Computed values

DFT-PBEsol gives RuVO4 (Cmmm) a volume of 10 Å³/atom.

DFT (r2SCAN) gives scandium aluminate (R-3c) a volume of 9 Å³/atom. Measurements on ScAlO3 (Pnma) find a volume of 9.30 Å³/atom (293 K, diffraction).

DFT-PBE gives Cr₃CuN (Pm-3m) a volume of 11 Å³/atom.

DFT-PBE gives Ba₂LaTaO₆ (C2/m) a volume of 17 Å³/atom.

PET-MAD-S 1.6 (machine-learned potential) predicts that ordered In₀.₅Ga₀.₂₅Al₀.₂₅P (Cm) has a volume of 23 Å³/atom.

WC predicts that silicon diselenide (I-42d) has a volume of 25 Å³/atom. When SiSe2 (Ibam) is measured, the volume is 28.25 Å³/atom (diffraction).

rigid-ion Morse (force field) gives SnTiO₄ (I4₁md) a volume of 11 Å³/atom.

DFT (r2SCAN) gives LuS (P63/mmc) a volume of 20 Å³/atom. Experiment gives LuS (Fm-3m) a volume of 18.82 Å³/atom (diffraction).

MACE-MPA-0 (machine-learned potential) gives ordered Ga₀.₅Al₀.₅ (Cm) a volume of 17 Å³/atom.

PBEsol+U predicts that ordered Hf₀.₅Ti₀.₅O₂ (I-4m2) has a volume of 13 Å³/atom.

rev-vdW-DF2 predicts that CrNbSe₄ (Pmn2₁) has a volume of 21 Å³/atom.

DFT-PBE gives PtNiGeSi (Pmc2₁) a volume of 14 Å³/atom.

DFT (r2SCAN) predicts that titanium monosilicide (Cmmm) has a volume of 14 Å³/atom.

DFT-PBEsol gives YBi3Cl12 (Im-3m) a volume of 38 Å³/atom.

PET-OMat-S (machine-learned potential) gives YInZn2Si2N6 (P1) a volume of 12 Å³/atom.

PBE+D3(BJ) gives β-quartz silica a volume of 14 Å³/atom. As measured, it has a volume of 13.23 Å³/atom (diffraction).